First-principles data

* CdCr$_2$C (R3m, No. 160), keeping the Cr$_2$AlC lattice: DFT-PBEsol bulk modulus 287 GPa
* NiRhPrGeSb (P4/nmm, No. 129): PET-OMat-S (machine-learned potential) bulk modulus 113 GPa
* Rh7In (Fm-3m): PET-OMat-S (machine-learned potential) bulk modulus 220 GPa
* CoNiSe$_3$ (Cmc2$_1$, No. 36): PET-OMat-S (machine-learned potential) bulk modulus 84 GPa
* MnTa$_2$ (I4/mmm, No. 139): DFT-HSE06 bulk modulus 237 GPa
* Zn$_3$Hg$_2$Se$_5$ (R3m, No. 160): Stillinger-Weber (force field) bulk modulus 61 GPa
* Sc$_2$O$_3$ (P6$_3$/mmc, No. 194): DFT-PBEsol bulk modulus 174 GPa; vs experiment: Sc2O3 (Ia-3): bulk modulus 188 GPa (isothermal)
* Hf4ZnGaN2 (P-6m2): PET-OMAD-S (machine-learned potential) bulk modulus 150 GPa
* δ-Al$_3$Pd$_2$ (P-3m1, No. 164): DFT-r2SCAN bulk modulus 141 GPa
* CuCo$_5$ (P2/m, No. 10): MEAM (force field) bulk modulus 196 GPa
* PbMg$_4$ (P-3m1, No. 164): DFT-r2SCAN bulk modulus 42 GPa
* Nb2SiC (P63/mmc): SevenNet-l3i5 (machine-learned potential) bulk modulus 176 GPa